Na3AgAu2Se3 (space group P21/m) was studied in r²SCANh, where its theoretical least direct gap equals 2.84 eV, its theoretical band gap with spin-orbit coupling equals 2.30 eV, its density equals 5.00 g/cm³ and its energy above competing phases equals 38 meV/atom.

HgAs4 (space group P2_12_12_1) (temperature: 300) was studied in DFT (r2SCAN), where its lattice thermal conductivity in its best direction at 300 K by the Boltzmann equation in r2SCAN equals 0.75 W/(m K), its mean lattice thermal conductivity with one isotope of each element at 300 K by the Boltzmann equation in r2SCAN equals 0.65 W/(m K), its share of the heat-carrying phonons' scattering that is by four-phonon collisions at 300 K by the Boltzmann equation in r2SCAN equals 24.5 %, its free path beyond which half of the heat is carried at 300 K by the Boltzmann equation in r2SCAN equals 37.0 nm, its lattice thermal conductivity along a at 300 K by the Boltzmann equation in r2SCAN equals 0.57 W/(m K) and its lattice thermal conductivity along b at 300 K by the Boltzmann equation in r2SCAN equals 0.75 W/(m K).

Within a fit to the RPA's screening (on r²SCAN's bands), NbCuO3 (space group R3c) is found to have an inverse range of the screening of 1.42 Å⁻¹.

Within DFT (r2SCAN), sapphire (aluminum oxide) is found to have a lattice thermal conductivity in its best direction at 300 K by the Boltzmann equation in r2SCAN of 38.19 W/(m K).

VBe2N3 (space group Cc) was studied in DFT (r2SCAN), where its formation energy equals -1.07 eV per atom.

Within an optimally tuned hybrid (PBE-based), wurtzite ZnTe (space group P63mc) is found to have a tuned share of exact exchange at short range of 32.2 % and a spread of the Wannier function that it's tuned on of 3.54 Å².

filled skutterudite Fe4CeP12 was studied in DFT (r2SCAN), where its formation energy equals -0.60 eV per atom.

Within hybrid DFT (HSE06), gadolinium vanadate (space group I4_1/amd) is found to have a birefringence at 193 nm on HSE06's bands of 0.200 and a refractive index at 193 nm on HSE06's bands of 2.33.

Within DFT (r2SCAN), Cu3Mg (space group Pm-3m) is found to have a ratio of the second-greatest to the greatest of the three principal plasma energies of 1, a share of sunlight that a flat surface absorbs of 19 %, a transmittance of daylight through a film 10 nm thick of 52 %, a plasmonic quality −ε1/ε2 at 633 nm of 3.61, a reflectance at 633 nm of 87 % and a contrast of the reflectance between polarisations at 633 nm of 0 points.

NaCl-type lanthanum monotelluride was studied in DFT (r2SCAN), where its volume equals 34.2 Å³ per atom. In the lab, it shows a volume of 33.22 Å³/atom (diffraction).

ordered Mg0.125Cd0.875Te2 (space group P-1) was studied in r²SCAN+rVV10, where its formation energy equals -0.36 eV per atom.

Within DFT (r2SCAN), Li2ScAg11B4 (space group P-3m1) is found to have a bulk modulus of 86 GPa.